Simulation summary

Calculations on Zn2TiGeO6 (space group R3) with rigid-ion Morse (force field) yield a bulk elastic modulus of 178 GPa. With PET-OMat-S (machine-learned potential), we obtain for Mn4GeS8 (space group F-43m) a bulk elastic modulus of 107 GPa. Calculations on Ga2NAs (space group P3m1) with DFT (PBEsol) yield a bulk elastic modulus of 97 GPa. Calculations on YScInN3 (space group P3m1) with DFT (PBEsol) yield a bulk elastic modulus of 185 GPa. Calculations on CdI2-type hafnium diselenide with DFT (LDA) yield a bulk elastic modulus of 39 GPa. With DFT (PBE), we obtain for SnSiO4 (space group C2221) a bulk elastic modulus of 14 GPa. Calculations on NbAl (space group Cmmm) with DFT (r2SCAN) yield a bulk elastic modulus of 154 GPa. With DFT (r2SCAN), we obtain for rock-salt GeSe (space group Fm-3m) a bulk elastic modulus of 64 GPa. Experimentally, GeSe (Pnma) has a bulk modulus of 37.9 GPa.